Calculated properties

Sr<sub>2</sub>SiMnO<sub>6</sub> in P-3m1, trigonal; PBEsol (remark: not the ground state); crystal density 4.975 g/cm³; average nearest-neighbor distance 1.986 angstrom; cell length a 5.390 angstrom; unit-cell parameter c 4.700 angstrom; avg. NN distance at the Si site (6 neighbors) 1.796 angstrom
ordered Mg<sub>0.25</sub>Hg<sub>0.75</sub>Se in Pm, monoclinic; PBEsol; crystal density 6.909 g/cm³; average nearest-neighbor distance 2.620 angstrom; cell length a 7.036 angstrom; unit-cell edge length b 4.326 angstrom; unit-cell parameter c 7.437 angstrom; β (conventional cell) 90.02 degrees
InSbTe3 in Cm, at 1 GPa; PBE+D3(BJ); crystal density 6.894 g/cm³; average nearest-neighbor distance 2.966 angstrom; avg. NN distance at the In site (5 neighbors) 3.019 angstrom
cubic CsGeBr3 in Pm-3m; r²SCAN; crystal density 4.311 g/cm³; average nearest-neighbor distance 3.008 angstrom; cell length a 5.556 angstrom; avg. NN distance at the Ge site (6 neighbors) 2.778 angstrom
half-Heusler NiDySb; LDA; crystal density 9.517 g/cm³; average nearest-neighbor distance 2.689 angstrom; cell length a 6.209 angstrom; avg. NN distance at the Dy site (4 neighbors) 2.689 angstrom; vs measured: a = 6.298 Å (powder)
Pb<sub>2</sub>Sb<sub>2</sub>Te<sub>5</sub> in Cm, monoclinic; PBEsol; crystal density 7.114 g/cm³; average nearest-neighbor distance 2.997 angstrom; cell length a 13.87 angstrom; unit-cell edge length b 6.236 angstrom; unit-cell parameter c 9.796 angstrom; β (conventional cell) 134.4 degrees
MoSeO4 in Cmmm; PBEsol (remark: not the ground state); crystal density 5.769 g/cm³; average nearest-neighbor distance 1.983 angstrom; cell length a 6.507 angstrom; unit-cell edge length b 6.548 angstrom; unit-cell parameter c 3.228 angstrom; avg. NN distance at the Se site (6 neighbors) 2.069 angstrom
Ti2V2Si3Hf in Pm; PBE; crystal density 6.379 g/cm³; average nearest-neighbor distance 2.540 angstrom; cell length a 5.192 angstrom; unit-cell edge length b 4.351 angstrom; unit-cell parameter c 5.316 angstrom; β (conventional cell) 93.78 degrees
CSi<sub>11</sub> in C2, monoclinic; r²SCAN; crystal density 2.455 g/cm³; average nearest-neighbor distance 2.168 angstrom; cell length a 11.71 angstrom; unit-cell edge length b 5.251 angstrom; unit-cell parameter c 7.437 angstrom; β (conventional cell) 108.3 degrees
cubic LaOF in F-43m, cubic; PBE; crystal density 6.031 g/cm³; average nearest-neighbor distance 2.496 angstrom; cell length a 5.764 angstrom; shortest interatomic distance involving La 2.496 angstrom; vs measured: LaOF (phase not stated): density = 6.02 g/cm³
Ni<sub>2</sub>Co in Fm-3m, cubic; PBEsol; crystal density 7.850 g/cm³; average nearest-neighbor distance 2.297 angstrom; cell length a 5.304 angstrom; avg. NN distance at the Ni site (4 neighbors) 2.297 angstrom
NbMoSe<sub>4</sub> in P-6m2, hexagonal; PBE+D3(BJ); crystal density 6.850 g/cm³; average nearest-neighbor distance 2.561 angstrom; cell length a 3.349 angstrom; unit-cell parameter c 12.59 angstrom; avg. NN distance at the Nb site (6 neighbors) 2.580 angstrom
ZnGa in P4/mmm, tetragonal; LDA; crystal density 7.145 g/cm³; average nearest-neighbor distance 2.522 angstrom; cell length a 3.528 angstrom; unit-cell parameter c 2.522 angstrom; avg. NN distance at the Ga site (14 neighbors) 2.966 angstrom
B2 NiAl in Pm-3m; LDA; crystal density 6.257 g/cm³; average nearest-neighbor distance 2.453 angstrom; cell length a 2.833 angstrom; avg. NN distance at the Ni site (8 neighbors) 2.453 angstrom; vs measured: density = 5.98 g/cm³ (B2), a = 2.887 Å (B2)
rock-salt InN in Fm-3m, -0.8% uniaxial strain along [001]; PBE; crystal density 8.222 g/cm³; average nearest-neighbor distance 2.335 angstrom; minimum first-shell coordination distance d<sub>min</sub> of In 2.335 angstrom; maximum first-shell bond length around indium 2.360 angstrom; mean transverse normal strain 0.256 %; vs measured: unstrained InN (P63mc): density = 6.81 g/cm³ (298 K)
WC-type NbN; PBE; crystal density 8.111 g/cm³; average nearest-neighbor distance 2.236 angstrom; cell length a 2.961 angstrom; unit-cell parameter c 2.882 angstrom; avg. NN distance at the Nb site (6 neighbors) 2.236 angstrom; vs measured: a = 2.95, c = 2.772 Å (WC type, N-deficient, NbN0.80-NbN0.90); NbN (phase not stated): density = 8.4 g/cm³ (298 K)
Heusler InNi<sub>2</sub>Ti, (001) plane strained biaxially by +0.75%; r²SCAN; crystal density 8.270 g/cm³; average nearest-neighbor distance 2.634 angstrom; minimum first-shell coordination distance d<sub>min</sub> of In 2.634 angstrom; maximum first-shell bond length around indium 2.634 angstrom; (001) out-of-plane strain -1.001 %
Zr3S in P6322; PBE; crystal density 5.833 g/cm³; average nearest-neighbor distance 2.474 angstrom; cell length a 5.911 angstrom; unit-cell parameter c 5.754 angstrom; avg. NN distance at the S site (6 neighbors) 2.474 angstrom
Ta3NbC4 in Pmmm; PBEsol; crystal density 12.95 g/cm³; average nearest-neighbor distance 2.213 angstrom
WSSe in P-6m2, hexagonal; PBE+D3(BJ) (remark: doubtful); crystal density 8.781 g/cm³
Ti3Ni2Al4 in C222; PBEsol; crystal density 4.624 g/cm³; average nearest-neighbor distance 2.540 angstrom; cell length a 4.671 angstrom; unit-cell edge length b 8.546 angstrom; unit-cell parameter c 6.638 angstrom; d<sub>avg</sub> (Ti site to first-shell neighbours) 2.770 angstrom
antifluorite Cu<sub>2</sub>Se in Fm-3m, cubic; PBE; crystal density 6.872 g/cm³; average nearest-neighbor distance 2.529 angstrom; cell length a 5.840 angstrom; avg. NN distance at the Se site (8 neighbors) 2.529 angstrom; vs measured: density = 6.84 g/cm³ (cubic C1), a = 5.84 Å (berzelianite, approximately C1 type)
GeSnO<sub>3</sub> in Amm2, orthorhombic; PBE; crystal density 5.720 g/cm³; average nearest-neighbor distance 1.985 angstrom; cell length a 4.015 angstrom; unit-cell edge length b 5.831 angstrom; unit-cell parameter c 5.935 angstrom; avg. NN distance at the Ge site (5 neighbors) 2.346 angstrom
Y3InN4 in R-3m; PBE; crystal density 6.338 g/cm³; average nearest-neighbor distance 2.422 angstrom; cell length a 3.460 angstrom; unit-cell parameter c 33.17 angstrom; avg. NN distance at the In site (6 neighbors) 2.408 angstrom
CO2 in P42/mnm; PBEsol; crystal density 2.717 g/cm³; average nearest-neighbor distance 1.463 angstrom; cell length a 5.010 angstrom; unit-cell parameter c 2.143 angstrom; avg. NN distance at the C site (6 neighbors) 1.690 angstrom; vs measured: CO2 (solid, Pa-3): density = 1.565 g/cm³ (193 K)
Mo<sub>4</sub>TaSc in F-43m, cubic; PBE; crystal density 9.608 g/cm³; average nearest-neighbor distance 2.803 angstrom; cell length a 7.498 angstrom; avg. NN distance at the Mo site (6 neighbors) 2.651 angstrom
CoNiSi<sub>2</sub> in P2<sub>1</sub>, monoclinic; PBE; crystal density 6.487 g/cm³; average nearest-neighbor distance 2.338 angstrom; cell length a 4.459 angstrom; unit-cell edge length b 4.466 angstrom; unit-cell parameter c 4.469 angstrom; β (conventional cell) 90.30 degrees
Zr<sub>3</sub>SrBa<sub>2</sub>O<sub>9</sub> in Pmm2, orthorhombic; PBE; crystal density 5.783 g/cm³; average nearest-neighbor distance 2.249 angstrom; cell length a 4.208 angstrom; unit-cell edge length b 12.62 angstrom; unit-cell parameter c 4.218 angstrom; avg. NN distance at the Zr site (5 neighbors) 2.099 angstrom
Sr2BiTaO6 in Pmm2; PBE; crystal density 6.286 g/cm³; average nearest-neighbor distance 2.105 angstrom; cell length a 4.008 angstrom; unit-cell edge length b 7.913 angstrom; unit-cell parameter c 5.507 angstrom; avg. NN distance at the Sr site (8 neighbors) 2.809 angstrom
WCuBa<sub>2</sub>O<sub>6</sub> in I4/mmm, tetragonal; PBEsol; crystal density 7.751 g/cm³; average nearest-neighbor distance 2.101 angstrom; cell length a 5.524 angstrom; unit-cell parameter c 8.678 angstrom; avg. NN distance at the Cu site (6 neighbors) 2.122 angstrom
InBN<sub>2</sub> in P-6m2, hexagonal; rev-vdW-DF2; crystal density 4.399 g/cm³; average nearest-neighbor distance 1.875 angstrom; cell length a 3.248 angstrom; unit-cell parameter c 6.348 angstrom; avg. NN distance at the In site (3 neighbors) 1.875 angstrom
Ta<sub>5</sub>NbC<sub>6</sub> in P-3m1, trigonal; PBE; crystal density 13.20 g/cm³; average nearest-neighbor distance 2.234 angstrom; cell length a 3.164 angstrom; unit-cell parameter c 15.53 angstrom; avg. NN distance at the Nb site (6 neighbors) 2.252 angstrom